{"formula": "LaYLuScO6", "sg": "R3, rhombohedral", "xc": "PBE", "directionally averaged hole effective mass (harmonic mean) [m0]": 1.368}
{"formula": "HgPbS2", "sg": "P4/mmm, tetragonal", "xc": "PET-MAD-S 1.6 (machine-learned potential)", "remark": "without LO-TO splitting", "highest phonon wavenumber at q = 0 (without LO–TO splitting) [1/cm]": 171}
{"formula": "LuZn3PAs2", "sg": "P-6m2, hexagonal", "case": "-0.5% uniaxial strain along [0001]", "xc": "PET-OMAD-S (machine-learned potential)", "E_strained − E_unstrained [meV/atom]": 0.289, "uniaxial stress (tension positive) [GPa]": -0.781}
{"formula": "TaW3O8", "sg": "Pmmm, orthorhombic", "xc": "PBEsol", "remark": "doubtful: it includes the strain energy of another functional's geometry", "E_form [eV per atom]": -2.09}
{"formula": "Pb2GeSTe2", "sg": "P3m1, trigonal", "xc": "PET-MAD-S 1.6 (machine-learned potential)", "compression modulus [GPa]": 30}
{"formula": "ordered GaTe0.5Se0.25S0.25", "sg": "Pm, monoclinic", "xc": "PBE", "E_form [eV per atom]": -0.40}
{"formula": "Fe5Pd2PtNi2", "sg": "P4mm, tetragonal", "xc": "PBEsol", "magnetic moment per atom [μB/atom]": 1.63}
{"formula": "MgS2", "sg": "R-3m", "xc": "PBEsol", "remark": "without LO-TO splitting", "highest phonon wavenumber at q = 0 (without LO–TO splitting) [1/cm]": 508}
{"formula": "4H-SiC", "sg": "P63mc", "case": "at 15 GPa", "xc": "PBE", "lattice parameter a [Å]": 3.031, "unit-cell edge length c [Å]": 9.918, "calculated density [g/cc]": 3.376, "⟨d_NN⟩ [Å]": 1.855, "minimum first-shell coordination distance d_min of C [Å]": 1.854, "longest C–X distance (X = first-shell neighbor) [Å]": 1.864, "lab value": "SiC (4-layer polytype, P63mc) at ambient pressure: density = 3.2 g/cm³ (ceramic, sintered, mixed 4H/6H, powder with 1.69 wt% O); SiC (4H, P63mc) at ambient pressure: a = 3.073, c = 10.115 Å"}
{"formula": "Li4TiNi3O8", "sg": "C2/m, monoclinic", "xc": "PBE+U", "largest local magnetic moment (spin contribution) [μB]": 1.560}
{"formula": "LaInO3", "sg": "P3m1", "xc": "LDA", "volume [Å³ per atom]": 13.8, "lab value": "LaInO3 (Pnma): volume = 13.97 Å³/atom (295 K, diffraction)"}
{"formula": "lithium iron(II) phosphate", "sg": "R-3, rhombohedral", "case": "+4.5% biaxial strain in the (0001) plane, other dimensions held", "xc": "PET-OMat-S (machine-learned potential)", "remark": "not the ground state", "E_strained − E_unstrained [meV/atom]": 28.39, "average in-plane stress (σ_xx + σ_yy)/2 (tensile > 0) [GPa]": 7.718}
{"formula": "InBN2", "sg": "R3m", "xc": "PBE", "calculated density [g/cc]": 5.923, "⟨d_NN⟩ [Å]": 1.713, "lattice parameter a [Å]": 3.091, "unit-cell edge length c [Å]": 15.61, "average nearest-neighbor distance at the 4-coordinate In site [Å]": 2.099}
{"formula": "NaAlAsI", "sg": "Fmmm, orthorhombic", "case": "-1% biaxial strain in the (010) plane", "xc": "PBE", "volume [Å³ per atom]": 27.6}
{"formula": "ZrMoN2", "sg": "P-6m2, hexagonal", "xc": "LDA", "volume [Å³ per atom]": 10.7}
{"formula": "paraelectric lithium metaniobate", "sg": "R-3c, rhombohedral", "xc": "WC", "E_form [eV per atom]": -2.75, "lab value": "LiNbO3 (hexagonal, R3c): formation enthalpy = -1365.2 kJ/mol, or -2.8299 eV/atom (298 K)"}
{"formula": "TaVMoC3", "sg": "P3m1, trigonal", "xc": "MACE-MPA-0 (machine-learned potential)", "compression modulus [GPa]": 337}
{"formula": "ordered InSe0.75S0.25", "sg": "P3m1, trigonal", "case": "+2% biaxial strain in the (0001) plane, other dimensions held", "xc": "PBE+D3(BJ)", "E_strained − E_unstrained [meV/atom]": 5.766, "average in-plane stress (σ_xx + σ_yy)/2 (tensile > 0) [GPa]": 1.565}
{"formula": "Ag2HBr", "sg": "P4/nmm", "xc": "PBE", "CBM effective mass [m0]": 0.52}
{"formula": "Ga3P2Sb", "sg": "P3m1, trigonal", "xc": "PBEsol", "remark": "without LO-TO splitting", "highest phonon wavenumber at q = 0 (without LO–TO splitting) [1/cm]": 357, "lab value": "Ga3P2Sb (alloy, F-43m): highest zone-centre phonon = 335 cm⁻¹ (film, Raman scattering)"}
{"formula": "wurtzite zinc monoxide", "sg": "P6_3mc, hexagonal", "case": "+3% shear strain between [11-20] and [0001]", "xc": "Tersoff (force field)", "E_strained − E_unstrained [meV/atom]": 1.400, "σ_shear [GPa]": 1.232}
{"formula": "ZrPCl", "sg": "P3m1, trigonal", "xc": "PBE+D3(BJ)", "remark": "doubtful", "directionally averaged hole effective mass (harmonic mean) [m0]": 1.230}
{"formula": "PtNiSi2", "sg": "Pmn2_1, orthorhombic", "case": "+1.6% biaxial strain in the (100) plane, other dimensions held", "xc": "MACE-MPA-0 (machine-learned potential)", "E_strained − E_unstrained [meV/atom]": 7.733, "average in-plane stress (σ_xx + σ_yy)/2 (tensile > 0) [GPa]": 5.351}
{"formula": "TiSn3S8", "sg": "R-3m, rhombohedral", "case": "+1% uniaxial strain along [1-100]", "xc": "PBEsol", "volume [Å³ per atom]": 22.3}